Calculated properties

r²SCAN gives In2Pd5Y [I4/mmm] an Y 4d orbital occupancy per atom of 1.9, a barycentre of the filled part of the Y 4d band referenced to the Fermi energy of -2.74 eV, a Pd 4d orbital occupancy per atom of 9.3, a barycentre of the filled part of the Pd 4d band referenced to the Fermi energy of -2.96 eV, an In 5s orbital occupancy per atom of 1.0 and a barycentre of the filled part of the In 5s band referenced to the Fermi energy of -6.57 eV. r²SCAN predicts that Ga6MgPt [C2/m] has a colour parameter L* of 87, an a* value of 1, a b* of -1 and a chroma in the CIE L*a*b* colour space of 1. r2SCAN+rVV10 gives C8H12O8Si [P-421c] an O 2p orbital occupancy per atom of 4.7 and an oxygen 2p band centre (filled states only, valence band top at zero) of -3.30 eV. r²SCAN predicts that LiTaO3 (lithium metatantalate) [P-1] has a computed spin-orbit-corrected direct band-gap energy of 4.83 eV. In the lab, LiTaO3 (R3c) shows a smallest direct gap of 4.9 eV (298 K). r2SCAN+U gives Cr5Mn3O16 [Cm] a total magnetic moment per atom of 0.79 μB per atom. r2SCAN+rVV10 predicts that As2NiSr3 [Pnma] has a Drude plasma frequency of 0.30 eV, an RMS Fermi velocity of 1.35 ×10⁵ m/s, a ρλ of 814 ×10⁻¹⁶ Ω m², a lowest plasma frequency ωp of 0.14 eV, a largest intraband plasma frequency of 0.44 eV and a resistivity–mean free path product along the best axis of 395 ×10⁻¹⁶ Ω m². r2SCAN shifted to the HSE06 gap+SOC gives WSe2 (tungsten(IV) selenide) [P-6m2] a long-wavelength index of refraction of 3.43, an electronic contribution to the dielectric constant of 11.8, an index of refraction n for 589 nm light of 4.06, a Δn(λ → ∞) of 0.702, a birefringence (λ = 589 nm) of 1.232 and an absorption threshold for vertical transitions at α = 1 μm⁻¹ of 1.69 eV. Experiment gives WSe2 (P63/mmc) a refractive index of 4.5. Experiment gives WSe2 (layered, uniaxial, P63/mmc) a size of the birefringence of 1.34 (at 1550 nm, optically negative, spectroscopic ellipsometry). r²SCAN gives Ca6S8Zr [Fm-3m] a ⟨V_Bader⟩(Ca) of 13.3 Å³, a ⟨V_Bader⟩(Zr) of 12.5 Å³ and a ⟨V_Bader⟩(S) of 33.3 Å³. r2SCAN+rVV10 predicts that HITeTi [R3m] has a computed spin-orbit-corrected direct band-gap energy of 1.28 eV. r2SCAN shifted to the HSE06 gap predicts that CaMg2O8P2 [P-3] has an absorption threshold for vertical transitions at α = 1 μm⁻¹ of 7.75 eV, a computed onset–gap separation (E_onset − E_gap) of 0.93 eV, an absorption threshold for vertical transitions at α = 10 μm⁻¹ of 8.62 eV, a direct absorption coefficient at 589 nm of 0.00 per μm and an ideal PCE at 0.5 μm absorber thickness (direct transitions only) of 0.0 %. r2SCAN+U gives Cl7Pu2Rb [Cmmm] a Bader partial charge averaged over Rb sites of 0.92 e, a Bader partial charge averaged over Pu sites of 2.09 e and a Bader partial charge averaged over Cl sites of -0.73 e. r2SCAN+rVV10 gives C10H16N6S [P-1] a minimum H–N interatomic distance of 1.03 Å, a minimum C–H interatomic distance of 1.08 Å, a minimum C–N interatomic distance of 1.33 Å and a minimum C–S interatomic distance of 1.70 Å. r²SCAN gives CuLa2Rh2 [Immm] a Drude plasma frequency of 3.89 eV, an RMS Fermi velocity of 4.58 ×10⁵ m/s, a ρλ of 15.8 ×10⁻¹⁶ Ω m², a lowest plasma frequency ωp of 3.21 eV, a largest intraband plasma frequency of 4.46 eV and a resistivity–mean free path product along the best axis of 12.2 ×10⁻¹⁶ Ω m². r2SCAN+SOC gives BiO6SbSr2 [P21/c] a valence-band spin splitting Δv of 0.00 meV, a valence-band spin-splitting coefficient α of 0.00 eV Å, a conduction band spin-splitting energy of 0.00 meV and a SOC-induced spin-splitting parameter α (conduction band) of 0.00 eV Å. HSE gives CdO2Se2Sr2Zn [P3m1] a computed band gap of 2.61 eV. r²SCAN predicts that Hf4N5Zr [I4/m] has a rigidity modulus of 161 GPa, an E-modulus of 405 GPa, a Poisson's ratio of 0.26, a theoretical density of 12.4 g/cm^3, a bulk modulus of 279 GPa and a universal elastic anisotropy index of 0.50. r²SCAN predicts that Nb2PtAl3 [P63/mmc] has a Bader partial charge averaged over Nb sites of 0.57 e, a Bader partial charge averaged over Pt sites of -3.74 e and a Bader partial charge averaged over Al sites of 0.87 e. r²SCAN predicts that HfSc2 [C2/m] has a Bader partial charge averaged over Sc sites of 0.96 e and a Bader partial charge averaged over Hf sites of -1.92 e. HSE gives Br8Cs6Pb [R-3] a computed band gap of 4.95 eV. HSE predicts that Gd2Ge2O7 (gadolinium digermanate) [P-1] has a computed band gap of 5.27 eV. r²SCAN predicts that AlCu14Pd [Amm2] has a Bader partial charge averaged over Pd sites of -0.88 e, a Bader partial charge averaged over Cu sites of -0.06 e and a Bader partial charge averaged over Al sites of 1.71 e. r²SCAN gives FePt8Zn2 [C2/m] a ρλ along the worst axis of 16.1 ×10⁻¹⁶ Ω m² and a spin polarization P of the electric current of 25 %. r²SCAN predicts that AuRhZr [I4mm] has a minimum Zr–Rh interatomic distance of 2.76 Å and a minimum Rh–Au interatomic distance of 2.86 Å. r2SCAN+U gives CoLuO2 [R-3m] an E above hull of 227 meV atom⁻¹ and a theoretical density of 7.51 g/cm^3. r²SCAN gives Zr9Mo4Fe [P63/mmc] a total magnetic moment per atom of 0.08 μB per atom. r²SCAN gives Bi2In9Zn [P4/mmm] a width of the hyperbolic frequency range of 0.00 eV and a mean ε2 over 800–2500 nm (interband only, no Drude term) of 88. r2SCAN+U predicts that natrochalcite-type Cu2H3O10RbSe2 has a Bader partial charge averaged over Rb sites of 0.90 e, a Bader partial charge averaged over Cu sites of 1.33 e, a Bader partial charge averaged over H sites of 0.63 e, a Bader partial charge averaged over Se sites of 2.97 e and a Bader partial charge averaged over O sites of -1.14 e. r2SCAN+rVV10 predicts that BiCl6Rh [C2] has a hole DOS effective mass of 3.5 m_0, an effective density of states in the valence band at room temperature of 1.7e+20 per cm³ and an energy separation between the two highest valence bands of 0.42 eV. r²SCAN gives BaRhSn [P4/nmm] a Vzz(Sn) of -1.24 ×10²¹ V/m² and a quadrupole asymmetry parameter for tin of 0.00. r²SCAN gives HfNi2P4Pd2Zr2 [Pm] a minimum Ni–P interatomic distance of 2.28 Å, a minimum Pd–P interatomic distance of 2.40 Å, a minimum Zr–P interatomic distance of 2.53 Å and a minimum Hf–P interatomic distance of 2.62 Å. r2SCAN+U gives ushkovite (MgFe2(PO4)2(OH)2·8H2O) an elastic stiffness constant C44 of 21.5 GPa, an elastic stiffness constant C55 of 32.7 GPa, an elastic stiffness constant C66 of 29.7 GPa, an elastic stiffness constant C14 of -0.1 GPa, an elastic stiffness constant C15 of 0.2 GPa and an elastic stiffness constant C16 of 3.2 GPa. r2SCAN+U predicts that Br6CoCu4F [Cm] has a Bader partial charge averaged over Cu sites of 0.70 e, a Bader partial charge averaged over Co sites of 1.12 e, a Bader partial charge averaged over Br sites of -0.52 e and a Bader partial charge averaged over F sites of -0.78 e.